hybrid DFT (HSE06) predicts that Ga2CuCo (I-4m2) has a calculated band gap of 0.00 eV.

hybrid DFT (HSE06) gives VLiCsKTe4 (I-4) a calculated band gap of 1.57 eV.

hybrid DFT (HSE06) predicts that AlKSi (P63/mmc) has a calculated band gap of 0.91 eV.

DFT (r2SCAN) gives MgHfF6 (R-3) a calculated band gap of 8.37 eV.

r²SCAN+D3(BJ) gives Zn2MgO3 (P31m) a calculated band gap of 2.02 eV. In the lab, Zn2MgO3 (alloy, P63mc) shows a band gap of 3.99 eV (film, optical transmission).

DFT (LDA) gives Cu2TiMg (Fm-3m) a calculated band gap of 0.00 eV.

HSE06+D3(BJ) gives rhombohedral Sb2Te3 (R-3m) (-1.6% uniaxial strain along [1-100]) (remark: doubtful: the gap is so narrow that the bands may be crossed or inverted) a calculated band gap of 0.11 eV. When unstrained Sb2Te3 (rhombohedral, R-3m) is measured, the band gap is 0.3 eV.

mBEEF predicts that InNa2AsIBr5 (P1) has a calculated band gap of 1.58 eV.

WC predicts that Zn3Pt2Sc (P6/mmm) ((0001) biaxial strain, ε = -0.5%) has a calculated band gap of 0.00 eV.

DFT (PBEsol) gives Zn4Co3Rh (P4/mmm) (in the RhPt3Zn4 lattice) a calculated band gap of 0.00 eV.

hybrid DFT (HSE06) predicts that NiPtCo2 (I4/mmm) ((100) biaxial strain, ε = -3%) has a calculated band gap of 0.00 eV.

HSEsol gives VSn3O8 (Immm) a calculated band gap of 2.98 eV.